BaAg2SnS2Se2 [C2], (001) in-plane biaxial strain of -2% / DD-PBE0 / theoretical direct band gap 1.723 eV
ScAgS2 [R-3m] / PBEsol / theoretical direct band gap 1.661 eV
KSeO2F [P21/m], +1.6% strain along the [100] axis, no transverse cell relaxation / MN15 / theoretical direct band gap 7.218 eV
Cd5MgSTe5 [P3m1] / HSE06 / theoretical direct band gap 1.320 eV
AgGaSSe [I212121], using the AgInSSe cell parameters / r²SCAN / theoretical direct band gap 0.855 eV [lab value: AgGaSSe (alloy, I-42d): band gap 2.33 eV (nanostructure, UV-vis absorption edge extrapolation)]
ZrTiTe4Br4 [C2] / r2SCAN+D3(BJ) / theoretical direct band gap 0.421 eV
CdZn4S5 [R3m] / PBEsol / theoretical direct band gap 1.549 eV [lab value: CdZn4S5 (alloy, F-43m): band gap 3.25 eV (film, 190 nm, optical absorption)]
MgHg3Te4 [P-4m2] / HSEsol / theoretical direct band gap 0.539 eV
Ge2STe3 [Cm], (001) in-plane biaxial strain of +0.8% / HSE06+D3(BJ) (remark: doubtful: a label or description may not fit the structure that was computed) / theoretical direct band gap 0.718 eV / strain energy 0.766 meV per atom / avg. in-plane stress (+ = tension) 0.465 GPa
zinc-blende BeS [F-43m], +1.5% biaxial strain in the (110) plane / HSE06 / theoretical direct band gap 6.563 eV
stannite-type Cu2ZnSiTe4, -1.5% uniaxial strain parallel to [110] / HSE06 (remark: doubtful: the cell isn't fully relaxed) / theoretical direct band gap 1.182 eV / strain energy 1.430 meV per atom / σ (uniaxial, tension positive) -1.753 GPa [lab value: unstrained Cu2ZnSiTe4 (tetragonal, I-42m): band gap 1.47 eV]
In4Al2AsPSb4 [C2], at 2 GPa / MN12-SX / theoretical direct band gap 0.545 eV